First-principles data

1. PZT 50/50 in Amm2, no. 38: MACE-MPA-0 (machine-learned potential) (remark: doubtful: it relaxed to a cell whose proportions differ from the given one's by over 8%) cell volume per atom 14.9 Å3/atom
2. ordered Hf0.5Ti0.5S2 in I-4m2, no. 119: PBE cell volume per atom 22.3 Å3/atom
3. FeRhGe in P-62m: PBEsol cell volume per atom 13.7 Å3/atom
4. MoW3S7Se in P3m1, no. 156, ε_[1-100] = -1.5%, uniaxial: PBE+D3(BJ) cell volume per atom 17.5 Å3/atom
5. L10 TiGa in P4/mmm, +2.4% biaxial strain in the (001) plane: PBEsol cell volume per atom 15.4 Å3/atom
6. VTa3N4O4 in Cm, no. 8: RPBE cell volume per atom 13.4 Å3/atom
7. AlYSc3N5 in R3m, no. 160: PET-MAD-S 1.6 (machine-learned potential) cell volume per atom 11.3 Å3/atom
8. In3AlSc2N6 in P1, no. 1, under an applied pressure of 2.5 GPa: PBE cell volume per atom 14.3 Å3/atom
9. Ga4Cu3Ba in P4/mmm, no. 123: PET-OMat-S (machine-learned potential) cell volume per atom 19.3 Å3/atom
10. Ge2TeSe in P4/mmm: rev-vdW-DF2 cell volume per atom 24.7 Å3/atom
11. ReW in Cmmm, no. 65: r2SCAN cell volume per atom 15.2 Å3/atom
12. ZnHf2 in I4/mmm, no. 139: PET-MAD-S 1.6 (machine-learned potential) cell volume per atom 19.4 Å3/atom
13. CoMnBaAs2 in I-4m2, no. 119: PBE (remark: doubtful) cell volume per atom 20.8 Å3/atom
14. gupeiite (triiron silicide), under an applied pressure of 10 GPa: r2SCAN (remark: doubtful) cell volume per atom 10.7 Å3/atom; vs experiment: Fe3Si (Fm-3m) at ambient pressure: volume 11.34 Å³/atom (diffraction)
15. GeSi5C6 in P3m1, no. 156, biaxially strained by -1.5% in the (0001) plane: PBE cell volume per atom 10.5 Å3/atom
16. Ga2MgS2Se2 in C2, no. 5, biaxially strained by +2.25% in the (001) plane: PBEsol cell volume per atom 24.0 Å3/atom